According to GGA-PBEsol, PtAg$_3$Sn$_4$ (space group P2/m, No. 10) has a lattice constant a of 5.556 Å, a lattice constant b of 4.252 Å, a lattice constant c of 7.358 Å, a density of 9.490 g/cm³, a mean distance to the nearest neighbour of 2.753 Å and a β of the conventional cell of 90.04 °.
At the PET-OMat-S+D3(BJ) (machine-learned potential) level, TiSnS$_4$ (space group P3m1, No. 156) shows a volume of 21 Å³/atom.
At the GGA-PBE level, Fe$_3$Sn (space group Fm-3m, No. 225) (FM state) shows a volume of 14 Å³/atom. In the lab, Fe3Sn (P63/mmc) shows a volume of 13.98 Å³/atom (diffraction).
At the r²SCAN level, BaLaVO$_4$ (space group I4mm, No. 107) shows a largest spin moment on one atom of 1.750 μB.
According to GGA-PBEsol, MgAl$_2$HfO$_6$ (space group Pmma, No. 51) (Pmma chemical order, 67% hetero-pairs) has a hole mass (harmonic mean over directions) of 1.186 m_e.
At the PBE+U level, Sr$_2$YV$_3$O$_8$ (space group P4/mmm, No. 123) shows a volume of 13 Å³/atom.
According to r²SCAN, GaAl$_5$N$_3$P$_3$ (space group P3m1, No. 156) has a volume of 15 Å³/atom.
According to GGA-PBEsol, CsCl-type YZn has a lattice constant a of 3.520 Å, a density of 5.874 g/cm³ and a mean distance to the nearest neighbour of 3.048 Å. Experiment gives it a = 3.577 Å.
According to MACE-MPA-0 (machine-learned potential), K$_2$TaBiO$_6$ (space group Fm-3m, No. 225) has a volume of 14 Å³/atom.
According to LDA, SnCd$_2$SeTe$_2$ (space group P3m1, No. 156) (cell parameters taken from SnGe$_2$SeTe$_2$) has a calculated band gap of 0.0 eV.
According to PBE+D3(BJ), HfZrSnS$_6$ (space group P3m1, No. 156) (biaxially strained by +0.75% in the (0001) plane) has a volume of 22 Å³/atom.
At the GGA-PBE level, Ag$_4$CuNiSn$_2$ (space group Pm, No. 6) (biaxially strained by +2.4% in the (100) plane, cell otherwise fixed) shows a calculated band gap of 0.0 eV.
According to GGA-PBE, MgZn2O3 (space group P3m1) (-0.75% biaxial strain in the (0001) plane) has a volume of 12 Å³/atom.
According to PBE+D3, InAlN$_2$ (space group P3m1, No. 156) (biaxially strained by +1% in the (0001) plane) has an energy relative to the unstrained cell of 2.270 meV/atom and a mean in-plane stress, positive in tension of 2.992 GPa.
According to SevenNet-l3i5 (machine-learned potential), Li$_4$AgF$_5$ (space group I4/mmm, No. 139) has a formation energy of -2.5 eV/atom.
According to GGA-PBE, MnFe3 (space group C2/m) (remark: doubtful) has a formation energy of 0.1 eV/atom.
According to MACE-MPA-0 (machine-learned potential), magnesium copper oxide (MgCuO2) (space group Cmme, #67) has a volume of 10 Å³/atom.
At the GGA-PBE level, LaIr$_2$ (space group Fd-3m, No. 227) shows a density of 15.00 g/cm³, a mean distance to the nearest neighbour of 2.893 Å, a lattice constant a of 7.739 Å and a mean distance from the La site to its 16 nearest neighbours of 3.244 Å. When it is measured, a = 7.688 Å (C15 Cu2Mg type).
According to GGA-PBE, an isolated sheet of Ba$_3$SnO$_4$ (remark: doubtful) has an ionization potential of 3.1 eV.
According to GGA-PBE, alpha-stannous oxide (biaxially strained by -1.5% in the (001) plane) (remark: doubtful: it includes the strain energy of another functional's geometry) has an energy relative to the unstrained cell of 9.856 meV/atom.
At the PET-OMAD-S (machine-learned potential) level, NbP (space group P-6m2) (on the lattice of MoP) shows a lowest optical phonon at the zone centre (negative if imaginary) of 429.4 cm⁻¹.
According to GGA-PBE, TaNb$_3$P$_4$ (space group Pm, No. 6) (ε_[001] = +1%, uniaxial) has a density of states within about 0.2 eV of the Fermi level of 0.717 states/eV per atom, an energy relative to the unstrained cell of 1.085 meV/atom and a uniaxial stress, positive in tension of 1.921 GPa.
According to GGA-PBE, LiBGeO$_4$ (space group I-4, No. 82) (remark: doubtful) has a hole mass (harmonic mean over directions) of 4.108 m_e.
At the r²SCAN level, Ti$_4$AlC$_2$As (space group P-6m2, No. 187) (ε_[1-100] = +3%, uniaxial) shows a volume of 14 Å³/atom.